First-principles data

At the HSE06 level, TlInS2-III (space group P63/mmc) shows a calculated band gap E$_{g}$ of 0.9 eV. When TlInS2 (monoclinic layered, C2/c) is measured, the band gap is 2.23 eV (300 K, optical measurements). According to r2SCAN+D4, V$_{2}$F$_{7}$ (space group P2/c) has a largest local moment of 1.51 μ_B, a magnetization of 0.00 T and a ferromagnetic stabilization energy relative to the lowest competing magnetic order of -4 meV per magnetic atom. According to r²SCAN, GdAgAl3 (space group I4mm) has a D$_{calc}$ of 5.81 g cm⁻³, an E$_{compound}$ − E$_{competing}$ phases of -1 meV/atom, a cohesive energy (E$_{coh}$) of 3.93 eV atom⁻¹ and an electronic DOS g(E$_{F}$) of 0.25 per eV per atom. At the r²SCAN level, BeFeMnTa (space group F$\bar{4}$3m) shows an atomic volume of 13 A^3/atom.